Computed values

w-AlN; RPBE+D3; polycrystalline shear modulus in the Voigt-Reuss-Hill approximation: 121.6 GPa; isotropic Young's modulus in the Voigt–Reuss–Hill (VRH) scheme: 302.7 GPa; C11: 378.4 GPa; C12: 132.1 GPa; C13: 98.27 GPa [experiment: shear modulus 131 GPa, Young's modulus 340 GPa (98% AlN ceramic), C11 410.5 GPa (single crystal, 300 K), C12 140 GPa (wurtzite, 300 K), C13 100 GPa (wurtzite, 300 K)]
NaNdZr2O6 (sodium neodymium zirconium oxide) (Fm-3m); MACE-MPA-0 (machine-learned potential); polycrystalline shear modulus in the Voigt-Reuss-Hill approximation: 79.56 GPa; isotropic Young's modulus in the Voigt–Reuss–Hill (VRH) scheme: 206.1 GPa; C11: 337.5 GPa; C12: 82.74 GPa; C44: 57.49 GPa; Poisson's ratio (Voigt–Reuss–Hill average): 0.295
Au4Al5Sn3 (P-42m); PET-OMat-S (machine-learned potential); polycrystalline shear modulus in the Voigt-Reuss-Hill approximation: 20.85 GPa; isotropic Young's modulus in the Voigt–Reuss–Hill (VRH) scheme: 57.59 GPa; C11: 109.1 GPa; C12: 71.31 GPa; C13: 67.05 GPa; C33: 100.4 GPa
Ca6As2Cl3Br3 (P4mm); PET-OMAD-S (machine-learned potential); polycrystalline shear modulus in the Voigt-Reuss-Hill approximation: 25.45 GPa; isotropic Young's modulus in the Voigt–Reuss–Hill (VRH) scheme: 62.74 GPa; relative energy vs. P-4m2 ordering: 0.215 meV atom⁻¹
Ta2Nb3C5 (tantalum niobium carbide) (C2/m); MACE-MPA-0 (machine-learned potential); polycrystalline shear modulus in the Voigt-Reuss-Hill approximation: 195.1 GPa; isotropic Young's modulus in the Voigt–Reuss–Hill (VRH) scheme: 494.5 GPa; Poisson's ratio (Voigt–Reuss–Hill average): 0.267; aggregate compressional wave velocity VP: 7.737 km s⁻¹; polycrystalline transverse sound velocity: 4.361 km s⁻¹; Debye temperature ΘD from the average sound velocity: 642.9 K
Rb2PbCl6 (rubidium lead chloride) (Fm-3m); SevenNet-0 (machine-learned potential); polycrystalline shear modulus in the Voigt-Reuss-Hill approximation: 2.61 GPa; isotropic Young's modulus in the Voigt–Reuss–Hill (VRH) scheme: 7.06 GPa; C11: 10.53 GPa; C12: 6.53 GPa; C44: 3.13 GPa; Poisson's ratio (Voigt–Reuss–Hill average): 0.350
In2Ga3P5 (R3m); MACE-MPA-0 (machine-learned potential); polycrystalline shear modulus in the Voigt-Reuss-Hill approximation: 35.26 GPa; isotropic Young's modulus in the Voigt–Reuss–Hill (VRH) scheme: 91.01 GPa; C11: 122.8 GPa; C12: 47.67 GPa; C13: 43.53 GPa; C33: 137.3 GPa
intermetallic Co2NiCu (Cm); PET-OMat-S (machine-learned potential); polycrystalline shear modulus in the Voigt-Reuss-Hill approximation: 75.15 GPa; isotropic Young's modulus in the Voigt–Reuss–Hill (VRH) scheme: 198.6 GPa; Poisson's ratio (Voigt–Reuss–Hill average): 0.321; aggregate compressional wave velocity VP: 5.630 km s⁻¹; polycrystalline transverse sound velocity: 2.889 km s⁻¹; Debye temperature ΘD from the average sound velocity: 432.2 K
InF3 (indium fluoride) (Pm-3m); r2SCAN+SOC; polycrystalline shear modulus in the Voigt-Reuss-Hill approximation: 36.66 GPa; isotropic Young's modulus in the Voigt–Reuss–Hill (VRH) scheme: 97.62 GPa; C11: 240.6 GPa; C12: 24.54 GPa; C44: 14.11 GPa; Poisson's ratio (Voigt–Reuss–Hill average): 0.332
In5Sb3As2 (I-4m2); PET-OMat-S (machine-learned potential); polycrystalline shear modulus in the Voigt-Reuss-Hill approximation: 20.38 GPa; isotropic Young's modulus in the Voigt–Reuss–Hill (VRH) scheme: 52.57 GPa; C11: 74.39 GPa; C12: 18.94 GPa; C13: 32.36 GPa; C33: 58.96 GPa
GaAlNP (Pmc2_1); GGA-PBEsol; polycrystalline shear modulus in the Voigt-Reuss-Hill approximation: 65.89 GPa; isotropic Young's modulus in the Voigt–Reuss–Hill (VRH) scheme: 167.6 GPa
Sc4GaN5 (scandium gallium nitride) (C2/m); PET-MAD-S 1.6+D3(BJ) (machine-learned potential); polycrystalline shear modulus in the Voigt-Reuss-Hill approximation: 148.7 GPa; isotropic Young's modulus in the Voigt–Reuss–Hill (VRH) scheme: 360.1 GPa; Poisson's ratio (Voigt–Reuss–Hill average): 0.211; aggregate compressional wave velocity VP: 9.095 km s⁻¹; polycrystalline transverse sound velocity: 5.505 km s⁻¹; Debye temperature ΘD from the average sound velocity: 819.1 K